Calculated properties

Calculations on HfNb3N4 (Imm2) (+1% biaxial strain in the (100) plane) with DFT (PBEsol) yield a DOS within ~0.2 eV of E$_{F}$ of 0.341 states/eV per atom, a strain energy of 4.262 meV per atom and a direction-averaged in-plane stress σ$_{ip}$ (positive for tension) of 6.480 GPa.
Calculations on Mn2AlAs3 (P-6m2) (on the lattice of Sc2AlAs3) with DFT (PBE) yield a DOS within ~0.2 eV of E$_{F}$ of 0.572 states/eV per atom, a spin polarization near the Fermi level of 6.74 % and a largest local spin magnetic moment μ$_{spin}$ of 3.590 Bohr magnetons.
Calculations on Pb$_{2}$TiNbO$_{6}$ (P4/mmm) (-1.5% axial strain in the [110] direction) with PW91 yield a DOS within ~0.2 eV of E$_{F}$ of 0.254 states/eV per atom and a uniaxial stress (tension positive) of -2.405 GPa.
Calculations on Na$_{2}$MgHg (P6$_{3}$/mmc) with DFT-LDA yield a calculated density of 4.563 g/cm3, a mean nearest-neighbour (NN) spacing of 2.963 Å, a unit cell dimension a of 4.922 Å, a lattice constant c of 9.398 Å and a mean bond length between the Hg site and its 11 nearest neighbours of 3.119 Å.
With HSE06 hybrid DFT, we obtain for La$_{2}$GeSiO$_{7}$ (Cm) (fixed In$_{2}$GeSiO$_{7}$ cell) a calculated minimum direct energy gap of 6.208 eV.
Calculations on LiAlI$_{4}$ (P$\bar{4}$m2) with PBE0@PBE yield a calculated energy gap of 1.60 eV.
Calculations on BaSnTi$_{2}$O$_{6}$ (Amm2) with DFT (PBEsol) yield a calculated density of 5.866 g/cm3, a mean nearest-neighbour (NN) spacing of 1.991 Å, a unit cell dimension a of 7.799 Å, a cell length b of 5.637 Å, a lattice constant c of 5.766 Å and a mean bond length between the Sn site and its 12 nearest neighbours of 2.820 Å.
With r²SCAN+SOC, we obtain for tiemannite (HgSe) ((001) in-plane biaxial strain of +1.5%, no out-of-plane cell relaxation) a strain energy of 4.240 meV per atom and a direction-averaged in-plane stress σ$_{ip}$ (positive for tension) of 1.502 GPa.
Calculations on Co$_{3}$InPbS$_{2}$ (R$\bar{3}$m) with PET-OMat-S (machine-learned potential) yield a single-crystal elastic constant C44 of 44.71 GPa.
Calculations on HfGeTe$_{4}$ (Cmc2$_{1}$) ((010)-plane biaxial strain: -0.75%) with PBE+D3(BJ) yield a first-shell Hf bond distance (max.) of 3.005 Å and an ε$_{zz}$ (z normal to the (010) plane) of 0.693 %.
With HSE06@PBE, we obtain for MgZrO$_{3}$ (Cmcm) a calculated energy gap of 4.73 eV.
With DFT-LDA, we obtain for rock-salt InN a longitudinal wave velocity of the polycrystalline aggregate of 6.218 km/s, a shear sound speed (polycrystalline) of 3.576 km/s and a Debye characteristic temperature from elastic data of 509.4 K. In experiments on InN (wurtzite, P63mc), the Debye temperature is 660 K (calorimetric, calorimetry).
Calculations on IrCo (R$\bar{3}$m) (+2.4% axial strain in the [11$\bar{2}$0] direction) with DFT-LDA yield a DOS within ~0.4 eV of E$_{F}$ of 1.302 states/eV per atom, a largest local spin magnetic moment μ$_{spin}$ of 1.335 Bohr magnetons and a uniaxial stress (tension positive) of 11.28 GPa.
Calculations on W$_{3}$ZrSe$_{8}$ (Pmm2) (+1% axial strain in the [001] direction) with PBE+D3(BJ) yield a unit cell dimension a of 3.343 Å, a cell length b of 12.67 Å, a lattice constant c of 5.903 Å, a calculated density of 8.462 g/cm3, a mean nearest-neighbour (NN) spacing of 2.557 Å and a min. Se–1NN distance of 2.544 Å.
Calculations on YLuO$_{3}$ (Pm$\bar{3}$m) with DFT (PBE) yield a volume of 14.6 A^3/atom.
With DFT-LDA, we obtain for Ca$_{2}$PCl (P3m1) a frequency of the lowest Γ-point optical mode (negative values denote imaginary frequencies) of 106.5 1/cm.
Calculations on cubic perovskite BaSnO$_{3}$ with SCAN yield a calculated minimum direct energy gap of 1.958 eV. Measurements on BaSnO3 (Pm-3m) find a smallest direct gap of 3.57 eV (cubic perovskite, single crystal, 300 K, STEM-EELS).
With r2SCAN meta-GGA, we obtain for BaSrHf2O6 (Fm-3m) (remark: doubtful: the cell's symmetry or starting geometry may have kept it from a lower structure) a harmonic average of the effective mass of holes over crystal directions of 1.293 m_0.
Calculations on CaPb2Bi2 (P-3m1) with PET-OMAD-S (machine-learned potential) yield an enthalpy of formation of -0.24 eV/atom.
With rVV10, we obtain for FeCoPtNi (Pmmm) a DOS within ~0.2 eV of E$_{F}$ of 0.665 states/eV per atom, a Fermi velocity averaged over the Fermi surface of 3.565 10⁵ m/s, a spin polarization near the Fermi level of -46.14 % and a largest local spin magnetic moment μ$_{spin}$ of 2.862 Bohr magnetons.
Calculations on SrPbSiGeO$_{6}$ (Pmmm) with GW (G₀W₀@PBE) yield a calculated minimum direct energy gap of 2.704 eV.
Calculations on Na$_{3}$LiS$_{4}$ (P$\bar{6}$m2) with DFT (PBEsol) yield a unit cell dimension a of 4.316 Å, a lattice constant c of 10.17 Å, a calculated density of 2.067 g/cm3, a mean nearest-neighbour (NN) spacing of 2.474 Å, a min. Li–1NN distance of 2.710 Å and a first-shell Li bond distance (max.) of 2.710 Å.
Calculations on an ultrathin sheet of WMoS$_{2}$Se$_{2}$ (strained +3.2% along both in-plane axes) with PET-OMAD-S (machine-learned potential) (remark: without LO-TO splitting) yield a highest-frequency Γ mode without LO–TO splitting of 413 1/cm.
Calculations on PbSc$_{2}$B$_{2}$Se$_{7}$ (R32) with vdW-DF-cx (remark: doubtful) yield a harmonic average of the effective mass of holes over crystal directions of 1.272 m_0.